DFT results

Calculations on CZGSe (space group No. 39) with r²SCAN yield a ρ_calc of 5.529 g/cc, an average nearest-neighbor distance of 2.402 angstrom, a unit-cell parameter a of 7.922 angstrom, a unit cell dimension b of 7.929 angstrom and a length of lattice vector c of 11.11 angstrom. Experimentally, Cu2ZnGeSe4 (stannite, I-42m) has a density of 5.549 g/cm³ (300 K, X-ray).

With r²SCAN, we obtain for Mg4Pt2PdAu (space group R-3m) a ρ_calc of 10.26 g/cc, an average nearest-neighbor distance of 2.719 angstrom, a unit-cell parameter a of 4.489 angstrom, a length of lattice vector c of 22.00 angstrom and an average nearest-neighbor distance at the 8-coordinate Au site of 2.767 angstrom.

Calculations on Br4OTe (space group No. 87) with r2SCAN+rVV10 yield a ρ_calc of 4.785 g/cc, an average nearest-neighbor distance of 2.341 angstrom, a unit-cell parameter a of 9.106 angstrom, a length of lattice vector c of 3.877 angstrom and an average nearest-neighbor distance at the 2-coordinate Te site of 1.939 angstrom.

Calculations on Cd5S2SeTe2 (space group No. 107) with r²SCAN yield a ρ_calc of 6.216 g/cc, an average nearest-neighbor distance of 2.693 angstrom, a unit-cell parameter a of 3.932 angstrom, a length of lattice vector c of 33.20 angstrom and an average distance from the Cd site to its first coordination shell of 2.890 angstrom.

Calculations on CN2Ta3W (space group No. 44) with r²SCAN yield a ρ_calc of 15.49 g/cc, an average nearest-neighbor distance of 2.148 angstrom, a unit-cell parameter a of 4.380 angstrom, a unit cell dimension b of 4.386 angstrom, a length of lattice vector c of 8.558 angstrom and an average distance from the Ta site to its first coordination shell of 2.194 angstrom.

Calculations on CFeGaZr2 (space group No. 123) with r²SCAN (remark: not the ground state) yield a ρ_calc of 6.725 g/cc, an average nearest-neighbor distance of 2.265 angstrom, a unit-cell parameter a of 4.562 angstrom, a length of lattice vector c of 3.796 angstrom and an average nearest-neighbor distance at the 2-coordinate Zr site of 2.281 angstrom.

Calculations on Al3As4B2Sb (space group No. 44) with r²SCAN yield a ρ_calc of 4.316 g/cc, an average nearest-neighbor distance of 2.303 angstrom, a unit-cell parameter a of 3.791 angstrom, a unit cell dimension b of 3.814 angstrom, a length of lattice vector c of 27.89 angstrom and an average nearest-neighbor distance at the 4-coordinate B site of 2.238 angstrom.

Calculations on Co2PdSc4Zn (space group No. 166) (AFM, alternating (10-10) planes) with PBEsol yield a ρ_calc of 6.053 g/cc and an average nearest-neighbor distance of 2.749 angstrom.

Calculations on CaPPd (space group No. 194) with PBEsol yield a ρ_calc of 5.049 g/cc, an average nearest-neighbor distance of 2.592 angstrom, a unit-cell parameter a of 4.034 angstrom, a length of lattice vector c of 8.282 angstrom and an average nearest-neighbor distance at the 12-coordinate Ca site of 3.116 angstrom.

With PBEsol, we obtain for F6SrW (space group No. 225) (initially in the Fm-3m phase) a ρ_calc of 3.871 g/cc, an average nearest-neighbor distance of 2.019 angstrom, a unit-cell parameter a of 8.713 angstrom and a minimum nearest-neighbour distance for W of 1.966 angstrom.

With r²SCAN, we obtain for Mn5S6 (space group No. 163) (remark: not the ground state) a ρ_calc of 3.865 g/cc, an average nearest-neighbor distance of 2.506 angstrom, a unit-cell parameter a of 6.248 angstrom, a length of lattice vector c of 11.87 angstrom and an average nearest-neighbor distance at the 6-coordinate Mn site of 2.541 angstrom.

Calculations on elemental silver (space group No. 225) with PBEsol yield a ρ_calc of 10.75 g/cc, an average nearest-neighbor distance of 2.867 angstrom, a unit-cell parameter a of 4.054 angstrom and an average nearest-neighbor distance at the 12-coordinate Ag site of 2.867 angstrom. Experiment gives it a density of 10.5 g/cm³ (pure) and a = 4.085 Å (fcc).

With HSE06, we obtain for Pb5HgSSe5 (space group R3) a ρ_calc of 6.675 g/cc, an average nearest-neighbor distance of 2.784 angstrom, a unit-cell parameter a of 8.724 angstrom, a length of lattice vector c of 18.84 angstrom and an average nearest-neighbor distance at the 4-coordinate Pb site of 2.963 angstrom.

With r²SCAN, we obtain for Co3ScZr2 (space group No. 71) a ρ_calc of 7.164 g/cc, an average nearest-neighbor distance of 2.609 angstrom, a unit-cell parameter a of 3.136 angstrom, a unit cell dimension b of 4.173 angstrom, a length of lattice vector c of 14.32 angstrom and an average distance from the Co site to its first coordination shell of 2.809 angstrom.

With r²SCAN, we obtain for Ni2PtAl3 (space group Cmmm) a ρ_calc of 8.573 g/cc, an average nearest-neighbor distance of 2.501 angstrom, a unit-cell parameter a of 4.134 angstrom, a unit cell dimension b of 12.35 angstrom, a length of lattice vector c of 2.986 angstrom and an average nearest-neighbor distance at the 14-coordinate Ni site of 2.707 angstrom.

Calculations on Cl4Cu2Mg (space group No. 39) with PBEsol yield a ρ_calc of 3.218 g/cc, an average nearest-neighbor distance of 2.280 angstrom, a unit-cell parameter a of 7.411 angstrom, a unit cell dimension b of 7.695 angstrom and a length of lattice vector c of 10.61 angstrom.

With PBEsol, we obtain for CuO3Os (space group No. 148) a ρ_calc of 9.720 g/cc, an average nearest-neighbor distance of 1.965 angstrom, a unit-cell parameter a of 4.831 angstrom, a length of lattice vector c of 15.30 angstrom and an average nearest-neighbor distance at the 6-coordinate Os site of 1.995 angstrom.

With r²SCAN, we obtain for Ge2HfN8Si3 (space group No. 9) a ρ_calc of 5.109 g/cc, an average nearest-neighbor distance of 1.769 angstrom, a unit-cell parameter a of 8.050 angstrom, a unit cell dimension b of 14.19 angstrom, a length of lattice vector c of 5.921 angstrom and a ∠(a, c) of the conventional cell of 91.42 deg.

With HSE06, we obtain for Cs2KMoCl6 (space group Fm-3m) a ρ_calc of 3.130 g/cc, an average nearest-neighbor distance of 2.790 angstrom, a unit-cell parameter a of 10.92 angstrom and an average distance from the Cl site to its first coordination shell of 2.449 angstrom.

With r²SCAN, we obtain for ordered Mo0.5W0.5B2 (space group No. 166) (ordered, space group R-3m, 0% unlike pairs) a ρ_calc of 9.776 g/cc, an average nearest-neighbor distance of 1.936 angstrom, a unit-cell parameter a of 3.013 angstrom and a length of lattice vector c of 41.87 angstrom.

With r2SCAN+D3(BJ), we obtain for WRe2S4Se2 (space group P-6m2) a ρ_calc of 7.900 g/cc, an average nearest-neighbor distance of 2.435 angstrom, a unit-cell parameter a of 3.280 angstrom, a length of lattice vector c of 19.01 angstrom and an average nearest-neighbor distance at the 6-coordinate Re site of 2.389 angstrom.

With PBEsol, we obtain for HfN8Si5 (space group No. 82) a ρ_calc of 4.882 g/cc, an average nearest-neighbor distance of 1.758 angstrom, a unit-cell parameter a of 6.673 angstrom, a length of lattice vector c of 6.585 angstrom and an average nearest-neighbor distance at the 4-coordinate Hf site of 1.982 angstrom.

With HSE06, we obtain for zinc-blende ZnS (space group F-43m) a ρ_calc of 4.053 g/cc, an average nearest-neighbor distance of 2.349 angstrom, a unit-cell parameter a of 5.425 angstrom and a minimum nearest-neighbour distance for Zn of 2.349 angstrom. Experimentally, it has a density of 4.102 g/cm³ (zincblende, 298 K, given as specific gravity) and a = 5.409 Å (β, 300 K).

Calculations on C2Hf3N2Nb (space group No. 160) with r²SCAN yield a ρ_calc of 11.97 g/cc, an average nearest-neighbor distance of 2.242 angstrom, a unit-cell parameter a of 3.228 angstrom, a length of lattice vector c of 31.40 angstrom and an average nearest-neighbor distance at the 6-coordinate Hf site of 2.281 angstrom.

With r²SCAN, we obtain for In3La3Te8Zr (space group No. 166) a ρ_calc of 5.476 g/cc, an average nearest-neighbor distance of 3.130 angstrom, a unit-cell parameter a of 9.040 angstrom, a length of lattice vector c of 24.08 angstrom and an average nearest-neighbor distance at the 6-coordinate La site of 3.228 angstrom.

Calculations on Cu9GeIn2 (space group No. 139) (ordered, space group I4/mmm, 56% unlike pairs) with r²SCAN yield a ρ_calc of 9.072 g/cc, an average nearest-neighbor distance of 2.599 angstrom, a unit-cell parameter a of 5.340 angstrom and a length of lattice vector c of 22.44 angstrom.

With r²SCAN, we obtain for Cu8Mn2Pt (space group No. 12) (remark: not the ground state) a ρ_calc of 9.804 g/cc, an average nearest-neighbor distance of 2.554 angstrom, a unit-cell parameter a of 13.18 angstrom, a unit cell dimension b of 3.719 angstrom, a length of lattice vector c of 5.852 angstrom and a ∠(a, c) of the conventional cell of 106.2 deg.

Calculations on AgN2Nb (space group No. 166) with HSE06 yield a ρ_calc of 7.114 g/cc, an average nearest-neighbor distance of 2.090 angstrom, a unit-cell parameter a of 3.136 angstrom, a length of lattice vector c of 18.81 angstrom and an average nearest-neighbor distance at the 2-coordinate Ag site of 2.094 angstrom.

With HSE06, we obtain for AuBr2ClCs2Rb2 (space group No. 10) a ρ_calc of 3.792 g/cc, an average nearest-neighbor distance of 3.529 angstrom, a unit-cell parameter a of 8.719 angstrom, a unit cell dimension b of 5.044 angstrom, a length of lattice vector c of 8.742 angstrom and a ∠(a, c) of the conventional cell of 109.2 deg.

Calculations on Cd2Mn2SeTe3 (space group No. 156) with r²SCAN yield a ρ_calc of 5.168 g/cc, an average nearest-neighbor distance of 2.722 angstrom, a unit-cell parameter a of 4.493 angstrom, a length of lattice vector c of 14.63 angstrom and an average nearest-neighbor distance at the 4-coordinate Mn site of 2.714 angstrom.

With PBEsol, we obtain for Co3Cu (space group No. 59) a ρ_calc of 9.382 g/cc, an average nearest-neighbor distance of 2.459 angstrom, a unit-cell parameter a of 4.021 angstrom, a unit cell dimension b of 4.941 angstrom, a length of lattice vector c of 4.283 angstrom and an average nearest-neighbor distance at the 12-coordinate Cu site of 2.470 angstrom.

Calculations on AlIn4N3Sb2 (space group No. 44) with r²SCAN yield a ρ_calc of 6.078 g/cc, an average nearest-neighbor distance of 2.351 angstrom, a unit-cell parameter a of 3.354 angstrom, a unit cell dimension b of 3.452 angstrom, a length of lattice vector c of 36.42 angstrom and an average nearest-neighbor distance at the 4-coordinate N site of 2.118 angstrom.